DFT results

## elemental manganese (Fm-3m), (111) surface plane, 14.0 Å film
DFT-r2SCAN results
remark: doubtful
workfunction: 5.18 eV
measured: Mn (I-43m): work function 3.95 eV (mean of literature values)

## HfTaCN (R3m), (11-20) surface plane, 4.7 Å film
DFT-PBEsol results
workfunction: 3.93 eV

## RuIr (C2/m), (100) surface plane, 4.4 Å film
DFT-r2SCAN results
workfunction: 5.27 eV

## MgAl2Si2 (P-3m1), (11-20) surface, 8.1 Å film
DFT (LDA) results
workfunction: 4.43 eV

## FeSi-type RuSi (P213), (001) surface, 7.0 Å film
DFT-PBEsol results
workfunction: 4.79 eV

## TiAl4, film, in (001) orientation,, about 10 Å thick ({310} on the underlying cubic axes)
DFT-PBE results
workfunction: 3.79 eV

## niobium(IV) carbide (F-43m), (110) surface plane, 8.6 Å film
rev-vdW-DF2 results
workfunction: 4.27 eV
measured: NbC (Fm-3m): work function 4.1 eV

## PdNiGe2 (Pmc2_1), (010) surface plane, 12.0 Å film
DFT-r2SCAN results
workfunction: 4.29 eV

## MnP-type CrP (Pnma), (100) surface, 5.3 Å film
DFT-r2SCAN results
remark: doubtful
workfunction: 5.04 eV

## WRuO4 (Cmmm), (100) surface plane, 13.5 Å film
DFT-r2SCAN results
workfunction: 5.77 eV

## PbSnSe2Te (R3m), free-standing 2D crystal, 1 layer
r2SCAN+rVV10+SOC results
remark: doubtful
workfunction: 6.05 eV

## C2Si (P3m1), (11-20) surface, 7.4 Å film
SCAN results
workfunction: 4.89 eV